Calculated properties

| Formula | Space group | System | observed | Method | Remark | Result |
|---|---|---|---|---|---|---|
| TaO | Pm-3m | - | TaO (Fm-3m): volume 10.50 Å³/atom (diffraction) | DFT (r2SCAN) | - | volume per atom 12.4 Å³/atom |
| Ba3Mg6Cu2AgIn3 | Fmm2 | - | - | SOGGA | - | electronic density of states near the Fermi level (within about 0.4 eV) 0.634 states/eV per atom |
| Ti3VC2N2 | C2/m | (010) slab, 6.0 Å thin film | - | DFT (r2SCAN) | - | surface energy σ 3.03 J m-2 |
| ScMnPt2 | I4/mmm | (100) slab, 6.1 Å thin film | - | vdW-DF | - | magnetic moment per atom 1.06 μB per atom |
| Cs2RbNbOF5 | I4mm | (100) surface, 13.3 Å film | - | SevenNet-0 (machine-learned potential) | - | surface energy σ 0.11 J m-2 |
| Mg6La2Si3 | P31m | V_La⁰ center, 66-atom supercell, elemental reference states | - | AM05 | doubtful: it includes the strain energy of another functional's geometry | defect formation enthalpy ΔHf 3.82 eV |
| ZrCuGa | F-43m | - | - | r2SCAN+rVV10 | - | heat of formation -0.45 eV/atom |
| Nb2Cu | I4/mcm | (101) surface, 3.8 Å film | - | r2SCAN+SOC | - | work function 4.15 eV |